Simulation summary

C3A in No. 139 was studied in r2SCAN, where its bulk modulus B<sub>0</sub> equals 150 GPa.

dibarium nitride in No. 186 was studied in r²SCAN+rVV10, where its sliding energy barrier equals 0.02 meV Å⁻² and its interlayer sliding barrier (at the harder gap if there are two) equals 0.02 meV Å⁻².

Within r2SCAN, Li10Sr5Ge4SiO20 in C2 is found to have an E<sub>form</sub> of -2.5 eV/atom.

Within r2SCAN, As<sub>2</sub>NaP<sub>6</sub>Si<sub>4</sub>TaW in No. 51 is found to have a density of 4.62 g/cc, a ΔE vs. competing phases of 25 meV/atom and an E<sub>coh</sub> of 4.49 eV/atom.

CaCeTiN3 in C2/c was studied in HSE06, where its calculated electronic band gap equals 1.9 eV.

Within r2SCAN, Sr3LuScO6 in R-3c is found to have a density of 5.96 g/cc, a ΔE vs. competing phases of 26 meV/atom and an E<sub>coh</sub> of 6.17 eV/atom.

In3GaN4 in I-42m was studied in r2SCAN, where its E<sub>form</sub> equals -0.2 eV/atom.

The (211) surface of CdIn2SnAs4 in I-42m was studied in r²SCAN+rVV10, where its surface energy per unit area equals 0.8 J/m².

Within r2SCAN, Zr2Co3Sn2 in P-4m2 (elements: metals) (remark: another defect is cheaper) is found to have a lowest E<sub>f</sub> (antisite pair) of 2.78 eV.

copper(II) metasilicate in No. 51 was studied in r²SCAN+U+rVV10, where its bulk modulus B<sub>0</sub> equals 64 GPa.

Within r2SCAN, LiTeOF5 in P1 is found to have a shear modulus of 14 GPa and a Young modulus of 34 GPa.

ClCuMgS<sub>9</sub>Zn<sub>8</sub> in No. 26 was studied in r²SCAN+rVV10, where its net magnetic moment μ equals 0.0 Bohr magnetons per atom.

In the lab, CdS (greenockite, P63mc) shows a band gap of 2.4 eV. Within HSE06, cadmium monosulfide in No. 12 is found to have a calculated electronic band gap of 2.3 eV.

W<sub>2</sub>Zn in No. 67 was studied in OFR2, where its density equals 15.82 g/cc and its electronic DOS g(E<sub>F</sub>) equals 0.33 per eV per atom.

Within r2SCAN, Al<sub>2</sub>O<sub>9</sub>Te<sub>3</sub> in No. 176 is found to have an E<sub>form</sub> of -1.9 eV/atom.

Within r2SCAN, Hf<sub>2</sub>O<sub>5</sub>Sn in No. 14 is found to have an average volume per atom of 14 Å^3/atom.

B<sub>5</sub>CsF<sub>20</sub>Mg<sub>2</sub> in No. 2 was studied in r2SCAN, where its net magnetic moment μ equals 0.0 Bohr magnetons per atom.

The (111) facet of CoPt<sub>2</sub>Zn in No. 123 was studied in r2SCAN (remark: on (111), next to Co, Pt and Zn, at a higher saddle than the lowest, with the bond at 1.63 Å), where its DFT-r2SCAN transition-state energy for bond cleavage in O<sub>2</sub> equals -0.73 eV.

IrO<sub>8</sub>Ti<sub>3</sub> in No. 113 was studied in r²SCAN+U, where its bulk modulus B<sub>0</sub> equals 245 GPa.

Within the study of adsorption in HSE06+D4 (starting from r²SCAN's structures), the (312) surface of MgMo5Zn4Al10 in I4/m is found to have a H* adsorption energy ΔE<sub>ads</sub> (hybrid DFT, HSE06+D4) of -0.91 eV, a N* adsorption energy ΔE<sub>ads</sub> (hybrid DFT, HSE06+D4) of -1.91 eV and an E<sub>ads</sub>(H) − E<sub>ads</sub>(N) (HSE06+D4) of 1.00 eV.

Within r2SCAN, Be2BPN4 in I-4 is found to have an ε<sub>∞</sub> (r2SCAN) of 4.41.

The (11-1) facet of SSe<sub>8</sub> in No. 5 was studied in r2SCAN, where its surface energy per unit area equals 0.1 J/m².

In the lab, PdSn2 (I41/acd) shows a formation enthalpy of -150 kJ/mol (at 300 K, by direct drop calorimetry). PdSn<sub>2</sub> in No. 205 was studied in r2SCAN, where its E<sub>form</sub> equals -0.2 eV/atom.

Within HSE06, Sr3GeO4(O2) in Pbcn is found to have a calculated electronic band gap of 5.3 eV.

scandium oxyiodide in No. 176 was studied in HSE06, where its E<sub>form</sub> equals -2.6 eV/atom.

Within r2SCAN, Al<sub>4</sub>Cu<sub>9</sub>Sr in No. 166 is found to have a bulk modulus B<sub>0</sub> of 99 GPa.

Within r2SCAN, Al<sub>12</sub>Ga<sub>6</sub>Ti<sub>6</sub>VZn<sub>3</sub> in No. 148 is found to have an E<sub>form</sub> of -0.4 eV/atom.

Cu<sub>3</sub>Hf<sub>5</sub>In<sub>3</sub>Pt<sub>2</sub>Sn<sub>2</sub> in No. 160 was studied in HSE06, where its calculated electronic band gap equals 0.1 eV.

Within r²SCAN+rVV10, the (20-1) facet of tantalum oxide triiodide in No. 11 is found to have a surface energy per unit area of 0.1 J/m².

The (110) facet of AlAs<sub>4</sub>CuSi<sub>2</sub> in No. 82 was studied in r2SCAN (remark: may be polar), where its surface energy per unit area equals 0.8 J/m².

Within r²SCAN+rVV10, the (10-12) facet of La<sub>3</sub>Li<sub>3</sub>Pd<sub>2</sub>Ru in No. 189 is found to have a surface energy per unit area of 0.9 J/m².

Within r²SCAN+rVV10, CaMgTe<sub>2</sub> in No. 141 is found to have an E<sub>form</sub> of -1.4 eV/atom.